DFT results

At the EV93 level, PtSnSeS2 (space group C2/m) shows a calculated min. direct gap of 1.409 eV.
According to AM05, TiTaNbC3 (space group P4mm) has a mean density of states in a window of roughly ±0.4 eV centred on EF of 0.315 states/eV per atom.
According to r2SCAN, ordered Ba0.5Sr2.5MgAg2 (space group I4/mmm) has a V/N of 33 Å3/atom.
According to rVV10, TiSTe (space group R-3m) has an E_form of -1.1 eV/atom.
According to r2SCAN, Li3Tl (space group Fm-3m) (-0.5% biaxial strain in the (111) plane) has a mean density of states in a window of roughly ±0.2 eV centred on EF of 0.362 states/eV per atom, an avg. Fermi velocity vF of 9.132 10⁵ m/s, a strain energy of 0.158 meV atom⁻¹ and a direction-averaged in-plane stress σip (positive for tension) of -0.316 GPa.
At the r2SCAN level, MgPd2Ga (space group Cmcm) shows a V/N of 15 Å3/atom.
According to PBE0, ordered In0.25Al0.75P0.5As0.5 (space group Amm2) (uniaxial strain ∥ [100]: +3.6%) has a calculated min. direct gap of 2.780 eV.
According to vdW-DF-cx, Na2LiInCl6 (space group R3) (remark: doubtful: it includes the strain energy of another functional's geometry) has an E_form of -1.7 eV/atom.
According to rVV10, NiAs-type titanium(II) selenide (+2% equibiaxial strain in (11-20)) (remark: doubtful) has an avg. Fermi velocity vF of 2.238 10⁵ m/s.
At the SevenNet-0 (machine-learned potential) level, NaSc2BiO6 (space group R3) (at 8 GPa) shows a lowest zone-centre optic mode frequency (negative when imaginary) of 144.5 cm⁻¹.
At the PBEsol level, ordered RhCd0.5Mg1.5 (space group Cmmm) shows a mean density of states in a window of roughly ±0.2 eV centred on EF of 0.434 states/eV per atom.
According to PBEsol, Ti2VMoN4 (space group P-6m2) has a B0 of 324 GPa.
According to PET-OMat-S+D3(BJ) (machine-learned potential), HfS3 (space group P21/m) (+3% uniaxial strain along [100]) (remark: without LO-TO splitting) has a top zone-centre optical mode of 516 cm⁻¹. Measurements on unstrained HfS3 (monoclinic P2_1/m, P21/m) find a highest zone-centre phonon of 524 cm⁻¹ (single crystal, 300 K, Raman).
According to HSE06, NbW4Mo (space group C2/m) (-1.5% uniaxial strain along [010]) has a mean density of states in a window of roughly ±0.2 eV centred on EF of 0.305 states/eV per atom, a strain energy of 4.288 meV atom⁻¹ and an axial stress under uniaxial loading (tensile positive) of -5.461 GPa.
According to r2SCAN, Ti2TaMo3 (space group Cmmm) (uniaxial strain ∥ [100]: +2%) (remark: without LO-TO splitting) has a top zone-centre optical mode of 257 cm⁻¹.
At the HSE06 level, LaCuSn (space group P6_3mc) (remark: doubtful) shows a V/N of 25 Å3/atom.
According to r²SCANh, cadmium orthosilicate (space group C2/m) has a calculated electronic band gap of 2.4 eV.
At the HSE06 level, SrAg2Y (space group Fm-3m) shows a mean density of states in a window of roughly ±0.2 eV centred on EF of 0.694 states/eV per atom, an avg. Fermi velocity vF of 6.090 10⁵ m/s, a modulus of rigidity (Hill average) of 19.56 GPa, a polycrystalline Young's modulus (Hill) of 51.13 GPa, a C11 of 71.16 GPa and a C12 of 30.63 GPa.
According to N12, Ti3Pd5 (space group P4/mmm) has a V/N of 15 Å3/atom.
According to r²SCAN+D3(BJ), Li2MgI4 (space group Cmmm) (remark: without LO-TO splitting) has a top zone-centre optical mode of 300 cm⁻¹.
At the r²SCAN-L level, cristobalite-type germanium(IV) oxide (space group P4_12_12) shows a V/N of 14 Å3/atom. When GeO2 (P42/mnm) is measured, the volume is 9.26 Å³/atom (diffraction).
At the r2SCAN level, Li2ZnIn2Se4S (space group Cm) (remark: without LO-TO splitting) shows a top zone-centre optical mode of 378 cm⁻¹.
At the rVV10 level, BaPbI (space group R-3m) (+1% uniaxial strain along [11-20]) shows a V/N of 44 Å3/atom.
At the PET-OMAD-S (machine-learned potential) level, CdGa4Sb4Se (space group R3m) shows a lowest zone-centre optic mode frequency (negative when imaginary) of 27.70 cm⁻¹, an average κL at room temperature of 9.916 W/(m·K), a κL (⊥ c, 300 K) of 11.14 W/(m·K) and a Tr(κL)/3 at room temperature with zero isotopic mass variance of 10.08 W/(m·K).
According to HSE06, Gd2B (space group R-3m) has a V/N of 26 Å3/atom.
At the HSE06 level, Bi2Te2O7 (space group C2/m) shows a me* of 0.68 mₑ.
According to LC-ωPBE, CaMgS2 (space group P4/mmm) (+2.4% equibiaxial strain in (001)) has a calculated min. direct gap of 8.073 eV.
At the PBEsol level, BaLaHf2O6 (space group P4/mmm) shows an E_form of -3.3 eV/atom.
At the DD-RSH-CAM+SOC level, KTlCu4Nb2S8 (space group Pm) shows a calculated electronic band gap of 3.0 eV.
At the LDA level, V2CuSi (space group P4/mmm) (remark: doubtful) shows an avg. Fermi velocity vF of 3.806 10⁵ m/s.
At the HLE17 level, MnCo2Ga3 (space group P4/mmm) shows a mean density of states in a window of roughly ±0.2 eV centred on EF of 0.576 states/eV per atom, a spin polarization near the Fermi level of -11.58 % and a highest spin magnetic moment among all atomic sites of 3.540 μB.
At the PBEsol level, ordered Hf1.5Zr0.5Rh (space group P4/mmm) shows a mean density of states in a window of roughly ±0.2 eV centred on EF of 0.784 states/eV per atom, a modulus of rigidity (Hill average) of 58.61 GPa, a polycrystalline Young's modulus (Hill) of 155.5 GPa, a C11 of 235.6 GPa, a C12 of 128.0 GPa and a C13 of 109.7 GPa.